Computed values

Task: estimate the PBE+U result for cubic elpasolite K2NaCrF6.
Answer: maximum local spin moment 2.900 μ_B

Task: estimate the AM05 result for WIrO6 (space group P4/mmm, tetragonal) (uniaxially strained by +2.4% along [001]) (remark: doubtful: the pseudopotential, basis or grid may have caused an error).
Answer: D(E) averaged from about 0.2 eV below to about 0.2 eV above EF 0.662 states/eV per atom

Task: estimate the DFT-PBEsol result for V2CSi (space group R-3m, rhombohedral).
Answer: mass density 5.247 g/cm^3, mean nearest-neighbor separation 2.152 Å, length of lattice vector a 2.863 Å, c 19.00 Å and average of the 3 shortest interatomic distances from the V site 1.989 Å

Q: What does PET-OMat-S (machine-learned potential) give for CdCu3O4 (space group Pm, monoclinic)?
A: The cell volume per atom is 12.5 Å³ per atom.

Q: What does DFT-PBE give for CdS (cadmium sulfide) (space group P6_3/mmc, hexagonal)?
A: The calculated band gap is 0.62 eV.
When CdS (phase not stated) is measured, the band gap is 2.42 eV (direct, bulk).

Q: What does DFT (LDA) give for TiCo6Ge6 (space group P6/mmm) (-1% biaxial strain in the (11-20) plane)?
A: The D(E) averaged from about 0.4 eV below to about 0.4 eV above EF is 0.788 states/eV per atom.

Q: What does DFT (LDA) give for LaGa2 (space group P6/mmm)?
A: The D(E) averaged from about 0.2 eV below to about 0.2 eV above EF is 0.581 states/eV per atom and the avg. Fermi velocity vF is 4.372 10⁵ m/s.

Task: estimate the DFT-PBE result for Sr3HfTi2O9 (space group P4/mmm, tetragonal) (applied [100]–[001] shear of +6.75%).
Answer: shortest bond length from Hf to its first coordination sphere 2.014 Å and maximum first-shell bond length around hafnium 2.111 Å

Task: estimate the DFT-PBEsol result for Cs2PdI2F4 (space group C2/m, monoclinic) (uniaxially strained by +0.5% along [010]).
Answer: mh* (harmonic average over directions) 0.251 m0

Task: estimate the DFT-PBE result for LaMn9Si4 (space group I4/mcm, tetragonal).
Answer: magnetic moment 0.47 μ_B/atom

Q: What does DFT-PBEsol give for Pt (platinum) (space group Fm-3m, cubic)?
A: The cell volume per atom is 15.1 Å³ per atom.
As measured, it has a volume of 15.08 Å³/atom (diffraction).

Q: What does DFT-PBE give for In2TeS (space group Ima2)?
A: The ΔHf is -0.41 eV per atom.

Q: What does PET-OMAD-S (machine-learned potential) give for Zr5Al2C3 (space group R-3m)?
A: The lowest q = 0 optical phonon frequency ν_opt (minus sign if imaginary) is 57.45 1/cm.

Task: estimate the DFT-PBEsol result for ordered Al0.75In0.25 (space group I4/mmm, tetragonal).
Answer: D(E) averaged from about 0.2 eV below to about 0.2 eV above EF 0.451 states/eV per atom and avg. Fermi velocity vF 14.08 10⁵ m/s

Q: What does HSE06@PBE give for ordered Mg0.25Cd0.75Se (space group Amm2, orthorhombic)?
A: The calculated band gap is 1.69 eV.

Q: What does DFT (LDA) give for NbW4 (space group Fmmm) (-2% uniaxial strain along [010])?
A: The D(E) averaged from about 0.2 eV below to about 0.2 eV above EF is 0.420 states/eV per atom.